tetragonal SrGa4 (I4/mmm)
functional: r2SCAN+rVV10
cell volume per atom: 20.6 Å³/atom
measured: volume = 21.19 Å³/atom (diffraction)

orthorhombic LiFeP (Pnma)
functional: DFT (r2SCAN)
largest local moment: 2.55 Bohr magnetons
μ_0M: 0.00 T
magnitude of the spin polarization at the Fermi level: 0.0 %
energy by which FM order is favored over the best competing order: -203 meV per magnetic atom

hexagonal PaPt2Ga (P63/mmc)
functional: DFT (r2SCAN)
net spin moment: 0.00 μB/atom

tetragonal YRuGe (P4/nmm)
functional: DFT (PBE)
cell volume per atom: 20.1 Å³/atom

monoclinic BeSiO2(OH)2 (P21)
functional: r2SCAN+rVV10
net spin moment: 0.00 μB/atom

LiTiCo2 (Fm-3m)
functional: DFT (r2SCAN)
mass density: 6.15 g cm⁻³
decomposition energy (negative if stable): 265 meV per atom
energy of cohesion: 3.87 eV/atom
electronic density of states at the Fermi level N(E_F): 0.80 per eV per atom

tetragonal TiV2GeSi (I4/mmm)
functional: DFT (r2SCAN)
cell volume per atom: 14.0 Å³/atom

tetragonal Lu2Au2In (P4/mbm)
functional: DFT (r2SCAN)
cell volume per atom: 22.1 Å³/atom

orthorhombic SiCl2 (Pnma)
functional: r2SCAN+rVV10
formation enthalpy: -1.18 eV/atom

orthorhombic CsKPt (Pnma)
functional: DFT (r2SCAN)
mass density: 5.69 g cm⁻³
decomposition energy (negative if stable): 74 meV per atom
energy of cohesion: 2.50 eV/atom

tetragonal RbMnTe2 (I-4m2)
functional: r2SCAN+rVV10
net spin moment: 1.00 μB/atom

LuTiO2 (Fm-3m)
functional: DFT (r2SCAN)
net spin moment: 0.25 μB/atom

trigonal V2ReO6Cl2 (P-3m1)
functional: r2SCAN+rVV10
mass density: 4.32 g cm⁻³
energy of cohesion: 5.47 eV/atom
electronic density of states at the Fermi level N(E_F): 0.13 per eV per atom

triclinic V3O7 (P1)
functional: r2SCAN+U
formation enthalpy: -2.27 eV/atom
measured: V3O7 (C2/c): formation enthalpy = -2327.9 kJ/mol (298 K)

orthorhombic CaCu2O3 (Cmmm)
functional: r2SCAN linear response
energy width of the spin-wave dispersion from a linear-response (LR) calculation: 444 meV
θ_CW (linear response): -296 K
magnon velocity from linear response: 215.7 km s⁻¹
molecular-field Néel point from a linear-response calculation: 487 K

tetragonal LiBF4 (P4/n)
functional: r2SCAN+rVV10
mass density: 2.16 g cm⁻³
energy of cohesion: 5.05 eV/atom
measured: LiBF4 (orthorhombic): density = 1.967 g/cm³